Boltzmann equation in the hybrid HSE06 run on CrO₇P₂ (P2₁, no. 4), temperature: 300 (remark: without scattering by spins) finished: average κL at 300 K (HSE06, BTE) = 4.69 W/m·K, phonon thermal conductivity κph in the direction where it is lowest, from the Boltzmann equation with HSE06 at 300 K = 3.60 W/m·K, highest-to-lowest directional ratio of lattice thermal conductivity κl at 300 K obtained by solving the BTE with HSE06 = 1.75
DFT-r2SCAN run on petzite (Ag₃AuTe₂) finished: V/N = 23.9 Å3/atom [experiment: volume 23.30 Å³/atom (diffraction)]
DFT-r2SCAN run on intermetallic K₂Ag₅In₄ (Fmmm, no. 69) finished: mean imaginary relative permittivity ε″ due to interband transitions in the 800–2500 nm range = 30.4, volume-normalized absorption cross-section of a small spherical particle in water, averaged over λ = 700–1350 nm = 5.0 μm² per μm³, volume-normalized absorption cross-section of a small spherical particle in water, averaged over λ = 400–700 nm = 20.6 μm² per μm³
HSE06, on the structure from r2SCAN+rVV10, of the electrons alone, at long wavelengths run on Ca₄TiN₄ (calcium titanium nitride) (P1̄, no. 2) finished: birefringence Δn calculated with HSE06 = 0.069, HSE06 refractive index = 2.296
r2SCAN+rVV10 run on Ag2AlBSe4 (I-4) finished: bulk modulus K = 70 GPa
Boltzmann equation in r2SCAN run on CsAcNb₂O₇ (cesium actinium niobium oxide) (P4/mmm, no. 123) finished: r2SCAN BTE coherent share of κ_lat at 300 K = 13.78 %, r2SCAN anisotropy ratio (max/min) of the lattice thermal conductivity κL at 300 K = 4.34, smallest principal value of the lattice thermal conductivity tensor at 300 K calculated with the r²SCAN functional = 0.91 W/m·K, mean phonon Γ/ω (r2SCAN, 300 K) = 4.9 %, isotropic average of the lattice thermal conductivity tensor at 300 K (Boltzmann transport, r2SCAN meta-GGA) = 2.94 W/m·K
Boltzmann equation in r2SCAN+U run on Cr₂O₇P (P2₁, no. 4) (remark: without scattering by spins) finished: ratio of maximum to minimum directional lattice thermal conductivity at 300 K from the Boltzmann transport equation with r2SCAN+U = 1.89, r2SCAN+U BTE phonon thermal conductivity κph in the direction of poorest heat conduction at 300 K = 1.95 W/m·K, directionally averaged κL at 300 K (BTE, r2SCAN+U) = 2.55 W/m·K, average lattice thermal conductivity at 300 K for a grain size of 50 nm (r2SCAN+U) = 1.8 W/m·K
DFT-r2SCAN run on Nb2Fe3Al (P63/mmc), (11-23) surface finished: surface energy per unit area = 2.68 J/m2
r2SCAN+rVV10 run on HgAlSbTe (R3m) finished: κ_lat along the a axis at 300 K from the phonon Boltzmann equation in r2SCAN = 1.98 W/m·K, phonon thermal conductivity along b at 300 K from r²SCAN Boltzmann transport calculations = 1.98 W/m·K, phonon thermal conductivity along the c axis at 300 K from r2SCAN Boltzmann transport calculations = 1.00 W/m·K, cutoff MFP giving half of the total lattice thermal conductivity at 300 K by the BTE with the r2SCAN meta-GGA = 12.6 nm, r2SCAN-BTE orientationally averaged lattice thermal conductivity at 300 K in the isotopically pure limit = 1.66 W/m·K, four-phonon contribution to the total scattering rate of heat-carrying phonons at 300 K (BTE, r2SCAN) = 31.0 %
DFT-r2SCAN run on zircon-type O₄PSc finished: shear modulus μ = 88 GPa, elastic modulus = 226 GPa
DFT-r2SCAN run on carlfriesite (CaO₈Te₃) finished: V/N = 13.5 Å3/atom [experiment: volume 13.37 Å³/atom (diffraction)]
optB86b-vdW run on Sn₅Se₆ (tin selenide) (R3̄m, no. 166) finished: V/N = 26.8 Å3/atom
evGW0 run on BeTe (F-43m) finished: calculated Eg = 3.30 eV [experiment: band gap 2.8 eV]
G0W0@r2SCAN (with r2SCAN's spin-orbit coupling added) run on ScInO₃ (scandium indium oxide) (R3̄, no. 148) finished: calculated min. direct gap (G0W0, incl. SOC) = 5.47 eV, calculated minimum direct gap minus fundamental gap from G0W0 with spin-orbit coupling = 0.20 eV
r2SCAN+rVV10 run on W2O3I4 (C2/m) finished: V/N = 25.8 Å3/atom
Boltzmann equation in r2SCAN run on CaV2O6 (C2/m) finished: r2SCAN BTE coherent share of κ_lat at 300 K = 10.81 %, r2SCAN anisotropy ratio (max/min) of the lattice thermal conductivity κL at 300 K = 3.68, smallest principal value of the lattice thermal conductivity tensor at 300 K calculated with the r²SCAN functional = 1.87 W/m·K, mean phonon Γ/ω (r2SCAN, 300 K) = 3.8 %, isotropic average of the lattice thermal conductivity tensor at 300 K (Boltzmann transport, r2SCAN meta-GGA) = 4.06 W/m·K